{"formula": "RaMgF4", "sg": "Cmc21, no. 36", "xc": "r²SCAN", "formation enthalpy [eV/atom]": -3.97}
{"formula": "SrFeO3 (strontium ferrate(IV))", "sg": "C2/m, no. 12", "xc": "HSE06", "calculated energy band gap [eV]": 3.78, "experiment": "SrFeO3 (Pm-3m): band gap = 0.0 eV (film, ellipsometry)"}
{"formula": "ZrPd15In4", "sg": "P4/mmm, no. 123", "xc": "r²SCAN", "R at λ = 450 nm [%]": 59, "R at λ = 550 nm [%]": 64, "R at λ = 633 nm [%]": 66, "R at λ = 650 nm [%]": 65}
{"formula": "Ca2Pt8P", "sg": "Amm2", "xc": "r²SCAN", "imaginary part of the interband dielectric function at 0.5 eV": 83, "imaginary part of the interband dielectric function at 0.75 eV": 52, "imaginary part of the interband dielectric function at 1 eV": 46, "imaginary part of the interband dielectric function at 1.25 eV": 38, "imaginary part of the interband dielectric function at 1.5 eV": 32, "imaginary part of the interband dielectric function at 2 eV": 23}
{"formula": "Ti10Ga6C", "sg": "P-31m", "xc": "r²SCAN", "bulk modulus B [GPa]": 131}
{"formula": "SrSnIrO6", "sg": "P-31c", "xc": "r²SCAN", "m_e* in the ab plane [mₑ]": 1.6, "electron effective mass along the c axis [mₑ]": 8.1}
{"formula": "Ca2CoGa4Ge2", "sg": "I4/mmm", "xc": "r²SCAN", "electronic density of states at the Fermi level N(E_F) [per eV per atom]": 0.23}
{"formula": "MgCo4(P2O7)4", "sg": "P1, no. 1", "xc": "r²SCAN+U", "effective density of states in the valence band at room temperature [cm^-3]": 1.9e+20, "valence-band separation E_v1 − E_v2 within the VBM spin channel [eV]": 0.06, "energy separation between the spin-up and spin-down valence-band maxima [eV]": 0.07}
{"formula": "PuHfO3", "sg": "Pnma, no. 62", "xc": "r²SCAN+U", "net magnetization [Bohr magnetons per atom]": 0.00}
{"formula": "Ba2Al3Ge", "sg": "Pmm2, no. 25", "xc": "r²SCAN", "reflectance dip wavelength [nm]": 550, "reflectivity at the dip [%]": 38}
{"formula": "LaFePoO6", "sg": "P-31c, no. 163", "xc": "r²SCAN+U", "m_e* in the ab plane [mₑ]": 1.0, "electron effective mass along the c axis [mₑ]": 2.9}
{"formula": "Au6Zn2Ge", "sg": "C2/m, no. 12", "xc": "r²SCAN", "electronic density of states at the Fermi level N(E_F) [per eV per atom]": 0.27}
{"formula": "RbAcZnTe3", "sg": "P21/m, no. 11", "xc": "r²SCAN+rVV10", "volume per atom [Å3/atom]": 39.6}
{"formula": "CaPtZn", "sg": "Pnma, no. 62", "xc": "r²SCAN", "shortest Pt–Zn bond length [Å]": 2.60, "shortest Ca–Pt bond length [Å]": 2.98}
{"formula": "Rb2WO4 (rubidium tungstate)", "sg": "C2/m, no. 12", "xc": "r²SCAN", "bulk-to-shear modulus ratio": 2.84, "speed of sound (longitudinal) [km/s]": 2.96, "v_t [km/s]": 1.45, "mean sound velocity v_m [km/s]": 1.63, "Debye temperature (Θ_D) [K]": 177, "κ_ph,min [W/mK]": 0.44}
{"formula": "RbGeI3", "sg": "Pnma", "xc": "r²SCAN+rVV10", "volume per atom [Å3/atom]": 38.0, "experiment": "RbGeI3 (Pm-3m): volume = 43.07 Å³/atom (diffraction)"}